Compound  Symmetry  Functional  Result  measured
cubic Ir3Sn7  No. 229  DFT (PBE)  net spin moment 0.0 μB/atom  -
ZnMnSe2  P3m1  r2SCAN meta-GGA  calculated density 4.83 g/cm3; formation energy ΔE_cp relative to the most competing phases 15 meV per atom; cohesive energy E_c 3.32 eV/atom  Zn0.5Mn0.5Se (alloy, wurtzite, P63mc): density = 4.7869 g/cm³ (X-ray density, X-ray diffraction)
Ba2ZnBi2  Ibam  HSE06 hybrid DFT  computed smallest direct gap 0.82 eV  -
CsSrCrUO6  F-43m  HSE06 hybrid DFT  net spin moment 0.0 μB/atom  -
tetragonal K2AlCl4F  No. 123  r2SCAN+rVV10  E_f -2.4 eV/atom  -
GdAg6Zn  Fm-3m  r2SCAN meta-GGA  E_f 0.1 eV/atom  -
La2CdPtO6  P21/c  HSE06 hybrid DFT  computed smallest direct gap 3.31 eV  -
CsH  Cmcm  r2SCAN+rVV10  net spin moment 0.0 μB/atom  -
orthorhombic MgNiMn2F8  No. 71  DFT (PBE)  computed smallest direct gap 0.80 eV  -
tetragonal NaFe2Ge2  No. 139  DFT (PBE)  calculated density 5.77 g/cm3; formation energy ΔE_cp relative to the most competing phases 115 meV per atom; cohesive energy E_c 3.70 eV/atom; density of states at the Fermi level 0.54 per eV per atom  -
triclinic Ce2U5O13  No. 1  r2SCAN+U  E_f -3.7 eV/atom  -
RbYbF3  Pm-3m  DFT (PBE)  calculated density 5.32 g/cm3; formation energy ΔE_cp relative to the most competing phases -22 meV per atom; cohesive energy E_c 4.47 eV/atom; density of states at the Fermi level 0.79 per eV per atom  -
orthorhombic NaMnHO  No. 24  HSE06 hybrid DFT  computed smallest direct gap 3.62 eV  -
cubic TaMnSb  No. 216  r2SCAN meta-GGA  calculated density 10.79 g/cm3; formation energy ΔE_cp relative to the most competing phases 156 meV per atom; cohesive energy E_c 4.62 eV/atom; density of states at the Fermi level 0.31 per eV per atom  -
monoclinic copper(II) pyrophosphate  No. 12  DFT (PBEsol)  volume 14 Å3/atom  Cu2P2O7 (C2/c): volume = 10.97 Å³/atom (diffraction)
tetragonal VMnNi2Sb2  No. 115  r2SCAN meta-GGA  calculated density 7.62 g/cm3; formation energy ΔE_cp relative to the most competing phases -3 meV per atom; cohesive energy E_c 4.04 eV/atom; density of states at the Fermi level 0.46 per eV per atom  -
KZnAs  P-6m2  DFT (PBE)  E_f -0.5 eV/atom  -
monoclinic AcSn2Br7  No. 15  r2SCAN+rVV10  volume 34 Å3/atom  -
Mn2F7  C2  r2SCAN+rVV10  calculated density 3.84 g/cm3; cohesive energy E_c 4.18 eV/atom  -
TiV2Cd5B4  P-6m2  r2SCAN meta-GGA  largest site-resolved magnetic moment 0.57 Bohr magnetons; magnetisation μ_0M 0.09 T; Fermi-level spin polarization magnitude 15 %; energy gain of the FM state over the most stable alternative spin configuration 3 meV per magnetic atom  -
rhombohedral NaMnO3  No. 148  r2SCAN+U  E_f -1.6 eV/atom  -
rhombohedral PbMn4O5  No. 166  r2SCAN+U  largest site-resolved magnetic moment 4.27 Bohr magnetons; magnetisation μ_0M 0.00 T; energy gain of the FM state over the most stable alternative spin configuration -50 meV per magnetic atom  -
rhombohedral Na2NbSbO6  No. 146  r2SCAN meta-GGA  calculated density 4.57 g/cm3; formation energy ΔE_cp relative to the most competing phases 44 meV per atom; cohesive energy E_c 5.04 eV/atom  -
orthorhombic GdAu2  No. 74  r2SCAN meta-GGA  shear modulus 17 GPa; Young's modulus E 47 GPa  -
Zr2Nb4Al4C9  R-3m  r2SCAN meta-GGA  volume 12 Å3/atom  -
tetragonal FeNiBe2Si  No. 107  r2SCAN meta-GGA  E_f -0.3 eV/atom  -
cubic Ce3In  No. 221  r2SCAN meta-GGA  volume 29 Å3/atom  -
hexagonal sodium peroxide  No. 189  r2SCAN meta-GGA  net spin moment 0.0 μB/atom  -
tetragonal PtBe3  No. 139  r2SCAN meta-GGA  volume 10 Å3/atom  -
TlSr2NiO5  Ima2  r2SCAN+U  calculated density 6.31 g/cm3  -
U2ReIr  Pmm2  r2SCAN meta-GGA  volume 18 Å3/atom  -
tetragonal CoTa4Te4  No. 83  r2SCAN+rVV10  volume 29 Å3/atom  -